Calculations on a 2D sheet of carbon (space group Fmmm, No. 69) (number of layers: 1) with r²SCAN+rVV10 yield a work function Φ of 4.26 eV. Experiment gives C (graphene, P63/mmc) a work function of 4.34 eV (monolayer, film). Calculations on the (001) surface of Cd (space group Fm-3m) (13.5 Å film) with PBE+D3(BJ)+SOC yield a work function Φ of 4.18 eV. Experiment gives Cd (P63/mmc) a work function of 4.1 eV (value at 0 K). Calculations on the Te_Sb^{0} defect (next to 6 Te) in a sheet of Bi2Sb2SeTe5 (20 atoms per supercell) with PBEsol (remark: doubtful) yield a work function Φ of 4.74 eV. With r²SCAN+SOC, we obtain for the (100) face of KHg2 (space group Imma, No. 74) (thickness t = 10.2 Å) a work function Φ of 2.99 eV. Calculations on a (110) surface slab of TiFe (~12 Å thick, outermost Fe replaced by Zn) with LDA yield a work function Φ of 4.96 eV. Calculations on the (100) face of hafnium silicon selenide (space group P4/nmm, No. 129) (thickness t = 8.9 Å) with revPBE yield a work function Φ of 4.61 eV. Calculations on the (11-20) face of 1T-nickel ditelluride (thickness t = 9.6 Å) with LDA yield a work function Φ of 4.91 eV. Measurements on NiTe2 (P-3m1) find a work function of 4.5 eV (single crystal, (0001) face, 300 K, low-energy cutoff in two-photon photoemission). With PBE, we obtain for the (100) surface of CoPdGeSi (space group P21) (14.1 Å film) a work function Φ of 4.52 eV. Calculations on the (001) face of α-strontium disilicide (thickness t = 4.9 Å) with revPBE yield a work function Φ of 2.84 eV. Calculations on the (111) face of L12 Fe3Ge (thickness t = 8.3 Å) with PBE yield a work function Φ of 4.65 eV. With PBEsol, we obtain for the V_Tl^{0} defect in a sheet of thallium(I) oxide (36 atoms per supercell) a work function Φ of 4.80 eV. With rev-vdW-DF2, we obtain for the (11-20) face of Al2CS (space group R-3m, No. 166) (thickness t = 4.8 Å) a work function Φ of 4.13 eV.